At the PET-OMAD-S (machine-learned potential) level, Pd4TaW (space group P4/mmm) shows a volume per atom of 15.1 A^3/atom.
At the DFT (LDA) level, BiSeBr (space group P63mc) (biaxial ε∥ = +0.75%, (0001) plane) shows a lowest Γ-point phonon frequency excluding acoustic modes (imaginary reported as negative) of 22.52 cm^-1.
According to DFT (r2SCAN), AuO (space group I41/a) has a density of 12.39 g/cm³, an average distance from each atom to its closest neighbor of 2.026 Å, a unit cell dimension a of 6.821 Å, a c-axis length of 9.818 Å and a d_avg (Au site to first-shell neighbours) of 2.030 Å.
At the DFT (r2SCAN) level, C (space group Fd-3m) (-3% biaxial strain in the (110) plane) shows a density of 3.741 g/cm³, an average distance from each atom to its closest neighbor of 1.498 Å, a smallest first-neighbour distance of carbon of 1.498 Å, a maximum first-shell C–neighbour separation r_max of 1.529 Å and a strain perpendicular to the (110) plane of 0.457 %. In the lab, unstrained C (cubic, Fd-3m) shows a density of 3.51 g/cm³.
According to r2SCAN-L, A15 SnMo3 (space group Pm-3n) has an electronic DOS in a window of about ±0.4 eV centered on the Fermi energy of 0.611 states/eV per atom.
According to DFT (r2SCAN), TaScCa2O6 (space group R-3) has an E_f of -3.48 eV per atom.
At the PET-OMat-S (machine-learned potential) level, InCu2Ag3 (space group P-6m2) shows a modulus of rigidity (Hill average) of 27.17 GPa, an E_Hill of 73.71 GPa, an elastic tensor component C11 of 113.7 GPa, an elastic tensor component C12 of 72.65 GPa, an elastic tensor component C13 of 64.68 GPa and an elastic tensor component C33 of 139.5 GPa.
According to PET-OMat-S (machine-learned potential), rock-salt HfC (uniaxially strained by +1.5% along [110]) (remark: without LO-TO splitting) has an ω_max(Γ) of 378 cm^-1.
According to DFT-PBEsol, Zn4YBa (space group C2/m) has a volume per atom of 22.8 A^3/atom.
According to HSE12s, SnLa4Ge3 (space group Cm) (biaxial ε∥ = -2%, (010) plane) has a theoretical VBM–CBM gap of 0.00 eV.
According to OFR2, L12 CrPd3 (space group Pm-3m) has an electronic DOS in a window of about ±0.4 eV centered on the Fermi energy of 1.138 states/eV per atom and a maximum spin magnetic moment on a single atom of 3.282 μ_B.
At the CAM-B3LYP level, ZrSnCl6 (space group R-3) shows a theoretical VBM–CBM gap of 6.16 eV.
At the DFT (r2SCAN) level, ThLaN2I (space group P21/m) shows a lowest Γ-point phonon frequency excluding acoustic modes (imaginary reported as negative) of 36.27 cm^-1.
According to LAK, ZrAg3KSe4 (space group P-43m) has a direction-averaged hole mass mh (harmonic mean) of 0.736 m_0.
At the MVS level, NaCl (biaxial ε∥ = +2.4%, (110) plane) shows a theoretical VBM–CBM gap of 6.48 eV. As measured, unstrained NaCl (Fm-3m) has a band gap of 8.5 eV.
According to PET-OMat-S (machine-learned potential), Mg2Si3 (space group Pnnm) has a volume per atom of 19.2 A^3/atom.
At the PET-MAD-S 1.6 (machine-learned potential) level, SnYLa5SiC2 (space group Immm) shows a Debye temperature from elastic constants of 303.8 K.
At the HSE06+D3(BJ) level, PtSn2S4Se2 (space group C2/m) shows a volume per atom of 21.4 A^3/atom.
At the DFT-PBEsol level, CuYOS (space group P4/nmm) (P = 5 GPa) shows a theoretical VBM–CBM gap of 1.77 eV.
According to DFT-PBEsol, TlLuSSe (space group P-6m2) (remark: without LO-TO splitting) has an ω_max(Γ) of 269 cm^-1.
According to optB88-vdW, AlInZn3S6 (space group R3) has an electron band mass of 0.24 m_0.
According to SCAN, WSe2 (space group P42/mnm) has an electronic DOS in a window of about ±0.4 eV centered on the Fermi energy of 0.610 states/eV per atom.
According to SevenNet-l3i5 (machine-learned potential), AlTlPAs (space group R3m) (lattice fixed to that of InAlPAs) (remark: without LO-TO splitting) has an ω_max(Γ) of 440 cm^-1.
At the SevenNet-l3i5+D3(BJ) (machine-learned potential) level, Nb2TaP3 (space group Imm2) shows a volume per atom of 15.5 A^3/atom.